First-principles data

Ti2AlC (R-3m, #166)
functional: r2SCAN meta-GGA
in-plane ρλ product: 12.79 10⁻¹⁶ Ω m²
out-of-plane (c-axis) ρλ product: 63.21 10⁻¹⁶ Ω m²

La2Ni3Ge (R-3m)
functional: rSCAN
N(E) within ~0.2 eV of EF: 0.810 states/eV per atom

Ba6Se3TeS2 (C2/m), -3% biaxial strain in the (001) plane, other dimensions held
functional: HSE06 hybrid DFT
calculated VBM–CBM gap: 2.47 eV

NaIrSe2 (P-3m1)
functional: DFT (PBEsol)
lowest zone-centre optic mode frequency (negative when imaginary): 116.2 1/cm

Cs2Na2HfTe4 (C222, #21)
functional: PET-OMat-S (machine-learned potential)
remark: without LO-TO splitting
maximum zone-center phonon frequency (no LO-TO splitting): 205 1/cm

Pb2SrS3 (Immm, #71)
functional: HSE06 hybrid DFT
calculated smallest valence-to-conduction band gap at the same k-point: 2.106 eV

RuIr3 (I4/mmm)
functional: HSE06 hybrid DFT
N(E) within ~0.2 eV of EF: 0.703 states/eV per atom
Fermi velocity averaged over the Fermi surface: 8.052 10⁵ m/s

Ga2GeSe (I-42d, #122)
functional: HISS
volume: 23.5 Å3/atom

ZnPb2HgS4 (P-42m, #111)
functional: HSE06 hybrid DFT
remark: without LO-TO splitting
maximum zone-center phonon frequency (no LO-TO splitting): 280 1/cm

CaAg2GeS4 (I222)
functional: PET-OMat-S (machine-learned potential)
volume: 22.8 Å3/atom

Hf2Ge (I4/mcm, #140), (001) biaxial strain, ε = -3%
functional: HISS
lowest zone-centre optic mode frequency (negative when imaginary): 94.70 1/cm

Sr2Ru4Ge2AsP (Amm2), +1% biaxial strain in the (100) plane
functional: HSEsol+SOC
calculated VBM–CBM gap: 0.00 eV

HfSeTe (P3m1), +1% biaxial strain in the (0001) plane
functional: r2SCAN+D3(BJ)
remark: without LO-TO splitting
maximum zone-center phonon frequency (no LO-TO splitting): 200 1/cm

pyrite-type zinc peroxide
functional: GW (G0W0 from HSE06)
remark: doubtful: the k-points may have missed a band edge, or a crossing of bands
calculated VBM–CBM gap: 5.64 eV
experimental value: ZnO2 (Pa-3): band gap 4.5 eV (nanostructure, optical measurement)

Ag2CuZn (C2/m)
functional: PET-OMat-S (machine-learned potential)
ΔEf: 0.02 eV/atom

SrCaMgP2 (Cmc2_1, #36)
functional: r2SCAN meta-GGA
volume: 24.9 Å3/atom